Calculated properties

Crystal & Space group & Functional & Calculated bandgap [eV] & experiment \\
\hline
AgCaPO$_4$ & Cmcm & HSE06 & 3.79 & - \\
CrCuS$_2$ & R3m & r2SCAN & 0.85 & CrCuS2 (R3m): band gap 0.83 eV (nanostructure, UV-vis-NIR absorption) \\
Sr10O(PO4)6 & P3 & HSE06 & 4.26 & - \\
H6SiC3ONF5 & Pnma & HSE06 & 7.68 & - \\
Al$_2$BeSiN$_4$ & I$\bar{4}$ & HSE06 & 4.68 & - \\
Rb6MgBr8 & Fm-3m & HSE06 & 5.10 & - \\
SrSiN$_2$ & Cmce & HSE06 & 3.81 & SrSiN2 (P21/c): optical gap 4.2 eV (roughly, at an unstated temperature) \\
Fe$_4$Cu$_3$GdO$_{12}$ & Im$\bar{3}$ & r2SCAN+U & 0.98 & - \\